tetragonal Ge4Ir3Pt (P4/mmm) by LDA => density of states N(E) averaged over approximately E_F ± 0.2 eV 0.669 states/eV per atom
hexagonal AlPt2Sc (P6_3/mmc) by r2SCAN+D3(BJ)-ATM => density of states N(E) averaged over approximately E_F ± 0.2 eV 0.588 states/eV per atom
YCoSi (P4/nmm) by SOGGA => density of states N(E) averaged over approximately E_F ± 0.2 eV 0.946 states/eV per atom, DOS spin polarization near E_F 7.62 %, highest spin moment of any atom 0.048 μB
FeB-type HfSi (Pnma), +2.25% shear strain between [010] and [100] by optPBE-vdW => density of states N(E) averaged over approximately E_F ± 0.2 eV 0.228 states/eV per atom, E_strain 3.820 meV atom⁻¹, σ_shear 3.145 GPa
hexagonal CuIn (P6_3/mmc), +3% [1-100] uniaxial strain by PBEsol => density of states N(E) averaged over approximately E_F ± 0.2 eV 0.424 states/eV per atom, average Fermi velocity 10.39 10⁵ m/s, E_strain 1.550 meV atom⁻¹, applied uniaxial stress (σ > 0 for tension) 1.127 GPa
hexagonal InMgN2Ti4 (P-6m2) by LDA => density of states N(E) averaged over approximately E_F ± 0.2 eV 0.592 states/eV per atom
orthorhombic Cu5IrTi2 (C222) by HSE06 => density of states N(E) averaged over approximately E_F ± 0.2 eV 0.241 states/eV per atom
orthorhombic Co4Ni (Immm), +1.2% biaxial strain parallel to (100) by PBEsol => density of states N(E) averaged over approximately E_F ± 0.2 eV 1.109 states/eV per atom, DOS spin polarization near E_F -72.86 %, highest spin moment of any atom 1.705 μB, E_strain 4.325 meV atom⁻¹, mean in-plane stress σ_∥ (positive = tensile) 5.356 GPa
tetragonal Ru2SiTa (P4/mmm) by r2SCAN => density of states N(E) averaged over approximately E_F ± 0.2 eV 0.607 states/eV per atom, average Fermi velocity 4.772 10⁵ m/s
TaNbCu3Al3 (P4mm), +3% biaxial strain in the (001) plane by rev-vdW-DF2 => density of states N(E) averaged over approximately E_F ± 0.2 eV 0.560 states/eV per atom
orthorhombic platinum monoboride (PtB) (Cmcm), in the unit cell of NiB by r2SCAN => density of states N(E) averaged over approximately E_F ± 0.2 eV 0.163 states/eV per atom, average Fermi velocity 9.351 10⁵ m/s
Ti3NbCN3 (P4/mmm), on the lattice of Ti3HfCN3 by optB88-vdW => density of states N(E) averaged over approximately E_F ± 0.2 eV 0.426 states/eV per atom
tetragonal Al2GaLaPt (I4mm) by mBEEF => density of states N(E) averaged over approximately E_F ± 0.2 eV 0.474 states/eV per atom
orthorhombic MoNb (Cmm2) by mBEEF => density of states N(E) averaged over approximately E_F ± 0.2 eV 0.655 states/eV per atom
rhombohedral AgAlMo2Ru4 (R-3m), -3.6% [0001] uniaxial strain by r2SCAN => density of states N(E) averaged over approximately E_F ± 0.2 eV 0.285 states/eV per atom, E_strain 19.71 meV atom⁻¹, applied uniaxial stress (σ > 0 for tension) -12.71 GPa
hexagonal Ga2PtRhTi2 (P-6m2) by LAK => density of states N(E) averaged over approximately E_F ± 0.2 eV 0.571 states/eV per atom
cubic AlCa3O (Pm-3m), +0.5% [110] uniaxial strain by AM05 => density of states N(E) averaged over approximately E_F ± 0.2 eV 0.702 states/eV per atom
tetragonal Mo3Ta (P4/mmm) by rSCAN => density of states N(E) averaged over approximately E_F ± 0.2 eV 0.484 states/eV per atom, average Fermi velocity 6.928 10⁵ m/s
wolfram (W), under uniaxial strain of +1% in the [111] direction, other dimensions fixed by PBEsol => density of states N(E) averaged over approximately E_F ± 0.2 eV 0.463 states/eV per atom, average Fermi velocity 8.140 10⁵ m/s, ħω_p (directional average) 7.697 eV, basal-plane Drude plasma energy ħω_p 7.715 eV, intraband plasma frequency ω_p (E ∥ c) 7.662 eV, directionally averaged resistivity–mean free path product 8.030 10⁻¹⁶ Ω m² [measured: W (Im-3m): product of resistivity and mean free path = 10.1 10⁻¹⁶ Ω m² (film, by Fuchs' model, Fuchs-Sondheimer fit of resistivity against thickness); unstrained W (Im-3m): plasma energy = 6.4 eV, plasma energy = 6.2 eV (295 K, Drude fit)]
rhombohedral PbSiSn3 (R3m), in the unit cell of Sn3GeSi by LDA => density of states N(E) averaged over approximately E_F ± 0.2 eV 0.115 states/eV per atom
orthorhombic CTiV (Cmmm) by HISS => density of states N(E) averaged over approximately E_F ± 0.2 eV 0.390 states/eV per atom
CrN (P-6m2) by r2SCAN+SOC => density of states N(E) averaged over approximately E_F ± 0.2 eV 0.691 states/eV per atom
tetragonal Au2LaZn2 (I4/mmm), +1.5% [001] uniaxial strain by r2SCAN+SOC => density of states N(E) averaged over approximately E_F ± 0.2 eV 0.561 states/eV per atom
tetragonal ordered CdS0.25Se0.5Te0.25 (P4mm) by LDA => density of states N(E) averaged over approximately E_F ± 0.2 eV 0.251 states/eV per atom